Simulation summary

With MS2, we obtain for hexagonal InPd2La (P63/mmc, no. 194) a cell volume per atom of 21.6 Å^3/atom. As measured, it has a volume of 21.84 Å³/atom (293 K, diffraction).
Calculations on orthorhombic ordered Ge0.25Si0.75O2 (Cmmm, no. 65) (under biaxial strain of -3% in the (010) plane) with rigid-ion Morse (force field) yield a cell volume per atom of 8.3 Å^3/atom.
With GFN1-xTB (tight binding), we obtain for trigonal Ga3InN3As (P3m1, no. 156) (uniaxial strain ε = +2.4% along [0001]) a cell volume per atom of 16.4 Å^3/atom.
Calculations on δ-MoN (P63mc, no. 186) with GGA-PBEsol yield a cell volume per atom of 9.8 Å^3/atom. Experimentally, MoN (P63mc) has a volume of 10.01 Å³/atom (diffraction).